Calculated properties

## (010) In2GaP3 surface in Imm2, 18.2 Å thick
HSE06@PBE results
computed band gap: 1.69 eV

## La2InScO6 in R3
PBEsol results
hole mass (harmonic mean over directions): 1.633 m_e

## ordered Mg0.375Zn0.25Cd0.375S in Pm
LDA results
density: 3.793 g/cm³
mean distance to the nearest neighbour: 2.374 Å
lattice constant a: 6.867 Å
lattice constant b: 3.950 Å
lattice constant c: 12.87 Å
β of the conventional cell: 90.03 °

## zinc blende Si0.5Ge0.5 in F-43m, Sb atom occupying a Si lattice site (Sb(Si)), substitution level 1/16
PBE results
computed widest gap near the Fermi level: 0.526 eV
computed gap between filled and empty levels: 0.000 eV
experiment: Si0.5Ge0.5 (alloy, amorphous): optical gap = 1.43 eV (film, hydrogenated a-Si,Ge:H, about 50 at.% Ge, magnetron sputtered, Tauc plot)

## (010) TlBiCl4 surface in Cmmm, 20.2 Å thick
LDA results
ionization energy: 6.64 eV

## CsK3Ag2SbBi in Pm
r²SCAN+rVV10 results
remark: doubtful: it includes the strain energy of another functional's geometry
formation energy: -0.42 eV per atom

## ordered MoTe1.75Se0.25, 2D form
PBE results
remark: doubtful
electron affinity: 3.88 eV

## (010) ordered GaP0.8As0.2 surface in Cm, 7.9 Å thick
WC results
remark: doubtful: it includes the strain energy of another functional's geometry
surface energy: 0.80 J/m²

## GaBP2 in R3m
PBE+SOC results
hole mass (harmonic mean over directions): 0.268 m_e

## (100) CuCrF4 surface in Cmmm, 10.1 Å thick
PBE results
remark: doubtful
magnetic moment: 0.62 μB per atom

## CsKPdBr4 in Pmmm
LDA results
electron effective mass: 0.97 electron masses

## FeCo2Ni2 in C2/m
PBEsol results
formation energy: 0.00 eV per atom

## (10-10) ordered KCl0.5Br0.5 surface in R-3m, 6.4 Å thick
HSE06@PBE results
ionization energy: 6.08 eV

## (010) ordered In0.8Al0.2As0.4Sb0.6 surface in Cm, 6.7 Å thick
PBE+D3(BJ) results
electron affinity: 4.39 eV

## (110) rock salt lithium chloride surface, 16.1 Å thick
LDA results
surface energy: 0.47 J/m²

## MoReS2Te2 in Cm, 2D form, 2 monolayers
r²SCAN+rVV10 results
computed band gap: 0.00 eV

## (110) VAl surface in P4/mmm, 7.6 Å thick
PBE results
density of states within about 0.2 eV of the Fermi level: 0.791 states/eV per atom

## (10-10) wurtzite aluminum nitride surface in P63mc, 10.8 Å thick
PBE+D3(BJ) results
remark: doubtful: it includes the strain energy of another functional's geometry
surface energy: 2.73 J/m²

## Li2Pd3SN8 in R-3m
PBE results
volume: 10.9 Å³ per atom

## HfTiO4 in P21/m, (010) surface, 7.3 Å film
PBE results
surface energy: 0.48 J/m²

## wurtzite AlP in P63mc, (10-10) surface, 10.1 Å film
AM05 results
ionization energy: 5.62 eV

## diaspore (HAlO2) in Pnma, (010) surface, 7.1 Å film
revPBE results
computed smallest direct gap: 4.043 eV

## (110) rock salt strontium selenide surface in Fm-3m, 13.2 Å thick
LAK results
electron affinity: 2.00 eV
experiment: SrSe (Fm-3m): electron affinity = 1.77 eV (temperature dependence of conductivity and thermionic emission)

## (0001) hcp ruthenium surface, 12.7 Å thick
PBE results
density of states within about 0.2 eV of the Fermi level: 1.043 states/eV per atom

## TiPt7Si8 in Pm
PBEsol results
density of states within about 0.4 eV of the Fermi level: 0.368 states/eV per atom

## (10-10) wurtzite cadmium selenide surface in P63mc, 11.2 Å thick
RPBE results
remark: doubtful: it includes the strain energy of another functional's geometry
surface energy: 0.16 J/m²

## Mg6Se2STe3 in P-62m
PET-OMAD-S (machine-learned potential) results
formation energy: -1.03 eV per atom

## ordered Sn0.1Ge0.1Si0.8 in R3m
PBE results
lattice constant a: 3.964 Å
lattice constant c: 48.70 Å

## ferroelectric lithium niobate
PBEsol results
formation energy: -2.68 eV per atom
experiment: formation enthalpy = -1342 kJ/mol (rhombohedral, powder, 298 K, oxide melt solution calorimetry with thermochemical cycle)

## GeSe2 (germanium diselenide) in I-42d, (110) surface plane, 12.8 Å thick
HSE06 results
computed smallest direct gap: 2.394 eV
experiment: bulk GeSe2 (P21/c): band gap = 2.5 eV (crystalline)

## (11-20) Ba2PCl surface in R-3m, 4.6 Å thick
PBEsol results
electron affinity: 1.64 eV

## MgCd2ZnS4 in P3m1
HSE06 results
computed smallest direct gap: 2.686 eV